compound  space group  case  expt.  theory  remark  result
CrMn2Ni  Fm-3m, no. 225  -  -  PET-OMat-S (machine-learned potential)  -  GH 47.97 GPa; aggregate Young's modulus Y (VRH) 128.9 GPa; elastic constant C11 159.1 GPa; elastic constant C12 126.3 GPa; elastic constant C44 94.62 GPa; ν_VRH 0.344
La4GeAs2  I-42d, no. 122  Si-for-Ge substitution, on 1 of 4 sublattice sites  -  PBEsol  -  substitutional energy 0.38 eV
Zr2Fe3Si  P63/mmc, no. 194  (10-10)-oriented surface, 12.8 Å thick layer  -  N12  -  net magnetic moment μ 0.69 μ_B/atom
Mn4SnO8  C2/m  neutral O vacancy (site 1 of 3), 26-atom cell, from the pure elements  -  HSE06  not the ground state  E_form 3.86 eV
HfSnGe2O8  Cmmm  -  -  SevenNet-0 (machine-learned potential)  -  bulk modulus K 199 GPa
W5Mo7  C2/m, no. 12  -  -  HSE06  -  computed band gap 0.00 eV
Ta2Nb3VC3  P3m1  neutral Nb-on-Ta antisite (site 2 of 2), 36-atom cell  -  PBEsol  -  DOS within ~0.4 eV of EF 0.483 states/eV per atom
ordered GeS0.25Se0.75  Pc, no. 7  Cl-for-Se substitution (site 2 of 3), on 1 of 12 sublattice sites  GeS0.25Se0.75 (alloy, Pnma): band gap 1.27 eV (nanostructure, diffuse reflectance)  HSE06  -  computed largest Eg near the Fermi energy 1.015 eV; computed occupied-unoccupied gap 0.000 eV